| crystal | symmetry | case | experiment | method | remark | ω_max(Γ) [cm^-1] |
|---|---|---|---|---|---|---|
| CdHgTe2 | P3m1 | - | - | PBE | without LO-TO splitting | 133 |
| Al6WTi | #123 | (001) biaxial strain, ε = -1.6% | - | PBE | without LO-TO splitting | 387 |
| B2 InPd | - | biaxially strained by +3% in the (001) plane, cell otherwise fixed | - | PBE | without LO-TO splitting | 110 |
| ZnMg3O4 | #221 | - | - | PBE | without LO-TO splitting | 506 |
| ZrSe2 | #164 | -4.5% uniaxial deformation along [11-20] | - | PBE+D3(BJ) | without LO-TO splitting | 258 |
| MoTaS4 | #187 | - | - | PBE+D3(BJ) | without LO-TO splitting | 447 |
| TaBiBa2O6 | #25 | biaxially strained by +4.5% in the (100) plane, cell otherwise fixed | - | PBE | without LO-TO splitting | 749 |
| Ge4S7Se | #160 | - | - | PET-MAD-S 1.6 (machine-learned potential) | without LO-TO splitting | 357 |
| Al5P2As2Sb | R3m | - | - | SevenNet-0 (machine-learned potential) | without LO-TO splitting | 398 |
| CuSbBr4 | #10 | - | - | vdW-DF2 | without LO-TO splitting | 177 |
| GaC | #194 | constrained to the NbC lattice | - | PBE | doubtful; without LO-TO splitting | 571 |
| SnRbCsI6 | #216 | - | - | MACE-MPA-0 (machine-learned potential) | without LO-TO splitting | 148 |
| TiSi | #65 | - | - | LDA | without LO-TO splitting | 375 |
| GeSi2 | #164 | +1.2% uniaxial deformation along [1-100] | - | PBEsol | without LO-TO splitting | 487 |
| cubic LiI | - | - | LiI (Fm-3m): highest zone-centre phonon = 144 cm⁻¹ (film, far-infrared transmission) | PBEsol | without LO-TO splitting | 161 |
| GeAsSe | - | sheet, -1% uniaxial strain in its plane, at right angles to a shortest lattice vector | - | SevenNet-l3i5 (machine-learned potential) | without LO-TO splitting | 274 |